| Formula | Space group | System | Theory | Remark | Result | experiment |
|---|---|---|---|---|---|---|
| NbS2 | P-3m1 | at 8 GPa | PBE+D3(BJ) | - | volume per atom 16.3 Å^3/atom | - |
| LiZnSb | P6₃mc, No. 186 | uniaxial [010] strain of +1.2% | AM05+U | - | effective mass of electrons 0.31 mₑ | - |
| In2PAs | P-4m2 | - | SevenNet-l3i5 (machine-learned potential) | without LO-TO splitting | highest phonon wavenumber at q = 0 (without LO–TO splitting) 310 1/cm | - |
| Hg₂SSe | Cm, No. 8 | - | Stillinger-Weber (force field) | without LO-TO splitting | highest phonon wavenumber at q = 0 (without LO–TO splitting) 338 1/cm | - |
| monoclinic LiYO2 | P21/c | -2.4% uniaxial strain along [010] | DFT (PBEsol) | doubtful | directional harmonic mean hole mass ⟨1/mh*⟩⁻¹ 1.462 mₑ | - |
| cubic Ba2BiTaO6 | Fm-3m | +3% uniaxial strain along [111], other dimensions held | PET-MAD-S 1.6 (machine-learned potential) | - | strain energy per atom 7.607 meV per atom; uniaxial stress (+ tensile, − compressive) 4.889 GPa | - |
| Ta2O5 | Cmmm | +2% uniaxial strain along [010], other dimensions held | CHGNet 0.3.0 (machine-learned potential) | - | strain energy per atom 5.767 meV per atom; uniaxial stress (+ tensile, − compressive) 6.389 GPa | - |
| open-framework Si (Si24) | - | - | DFT (PBEsol) | - | G_VRH 46.47 GPa; Hill-averaged Young's modulus 117.2 GPa; Hill-averaged Poisson ratio 0.261; Vickers hardness predicted by an empirical model 7.017 GPa; speed of sound (longitudinal, polycrystalline) 8.152 km s⁻¹ | Si (Fd-3m): shear modulus = 65.97 GPa (298 K), Young's modulus = 163 GPa (single crystal, listed for {111} crack plane), microindentation hardness = 1150 kgf/mm², longitudinal speed of sound = 8430 m/s; Si (phase not stated): Poisson's ratio = 0.22 (single crystal, listed for {111} silicon) |
| Hf₉V₃WP | P6₃/mmc, No. 194 | - | DFT (PBE) | - | unit-cell edge length a 8.560 Å; c-axis length 8.539 Å | - |
| GaAl₆P₇ | R3m, No. 160 | - | MACE-MPA-0+D3(BJ) (machine-learned potential) | - | K0 99 GPa | - |
| La2PbHfO6 | R-3 | -1.5% biaxial strain in the (0001) plane | DFT (PBE) | - | ε⊥ (normal to the (0001) plane) 1.098 % | - |
| RuSi₂ | Fm3̄m, No. 225 | - | DFT-LDA | - | volume per atom 14.7 Å^3/atom | - |
| Ge3Si3N8 | P-6 | - | WC | doubtful: it includes the strain energy of another functional's geometry | enthalpy of formation -0.68 eV/atom | - |
| TiPb₂S₆ | P3̄m1, No. 164 | biaxially strained by +0.75% in the (0001) plane | PBE0 | doubtful: the step to a band edge, which was taken from another method's bands, may not hold here | calculated direct gap Eg,dir 1.740 eV | - |
| Cu₂AlGaO₄ | P3̄m1, No. 164 | - | PBEsol0 | - | calculated electronic band gap 2.94 eV | CuAl0.5Ga0.5O2 (alloy, R-3m): band gap = 2.84 eV (optical absorption) |
| SiGe | P3m1, No. 156 | - | GW (G0W0@PBEsol) | - | calculated direct gap Eg,dir 1.511 eV | - |
| AlBNAs | P6̄m2, No. 187 | - | PET-OMAD-S+D3(BJ) (machine-learned potential) | - | C44 3.51 GPa; Hill-averaged Poisson ratio 0.306 | - |
| NiBr₂ | P3̄m1, No. 164 | at p = 3 GPa | HSE06 hybrid DFT | - | highest spin moment of any atom 1.629 Bohr magnetons | NiBr2 (CdCl2 type, R-3m) at ambient pressure: ordered moment = 2 μB (for Ni) |
| zincblende CdTe | F4̄3m, No. 216 | biaxially strained by +1.2% in the (001) plane | PET-OMAD-S (machine-learned potential) | - | lowest zone-center optical phonon frequency (negative if imaginary) 140.6 1/cm | - |
| Zn₆SSe₅ | P3m1, No. 156 | - | Stillinger-Weber (force field) | without LO-TO splitting | highest phonon wavenumber at q = 0 (without LO–TO splitting) 438 1/cm | - |
| CuAlC₂O₆ | R3̄, No. 148 | - | DFT (PBEsol) | - | effective mass of electrons 1.22 mₑ | - |
| CoPtCu | P3m1, No. 156 | biaxially strained by +1.6% in the (0001) plane | DFT-LDA | - | net magnetization 0.62 Bohr magnetons per atom | - |
| WMo₃Se₈ | Pmm2, No. 25 | - | rev-vdW-DF2 | - | enthalpy of formation -0.65 eV/atom | - |
| MgZnSi₂O₆ | Cm, No. 8 | biaxially strained by +0.5% in the (100) plane | PBE0@PBE | - | calculated electronic band gap 6.37 eV | - |